{"formula": "hexagonal Cu3 Sn1", "sg": "P63/mmc, hexagonal", "case": "Ga substituting for Cu (Ga_Cu), 1 of 18 replaced", "xc": "r²SCAN", "lattice constant a [Å]": 5.584, "lattice constant c [Å]": 4.243, "mean distance from the doped site to its 12 nearest neighbours [Å]": 2.785, "change in volume per atom [%]": 1.948}
{"formula": "tetragonal Al4 Ge3 Mn4 Si1", "sg": "I4mm, tetragonal", "xc": "GGA-PBEsol", "formation energy [eV/atom]": -0.27}
{"formula": "Sn6GeSi5", "sg": "P3m1", "case": "neutral Sn vacancy (site 5 of 6), 36-atom cell, from the pure elements", "xc": "LDA", "remark": "doubtful: it includes the strain energy of another functional's geometry", "formation energy [eV]": 3.81}
{"formula": "Ca3PdIn3Ge2", "sg": "P-62m", "case": "(10-10) surface, 12.6 Å film", "xc": "PET-OMat-S (machine-learned potential)", "surface energy [J/m2]": 0.76}
{"formula": "tetragonal In1 Mg2 Y3", "sg": "P4/mmm, tetragonal", "xc": "r²SCAN", "lattice constant a [Å]": 3.812, "lattice constant c [Å]": 11.24, "density [g/cm³]": 4.373, "mean distance to the nearest neighbour [Å]": 3.271, "shortest distance between two atoms [Å]": 3.266}
{"formula": "TiTaMo2", "sg": "Cmcm", "xc": "HSE03", "density of states within about 0.2 eV of the Fermi level [states/eV per atom]": 1.143}
{"formula": "cubic B1 Mn2 Rh6", "sg": "Fm-3m, cubic", "case": "(111) face, 8.9 Å thick film", "xc": "HSE06", "work function [eV]": 4.64}
{"formula": "monoclinic K1 O3 Ta1", "sg": "C2/c, monoclinic", "case": "(110) face, 7.8 Å thick film", "xc": "HISS", "calculated smallest direct gap [eV]": 5.719, "expt.": "bulk K1 O3 Ta1 (Pm-3m): smallest direct gap 4.35 eV (single crystal, spectroscopic ellipsometry)"}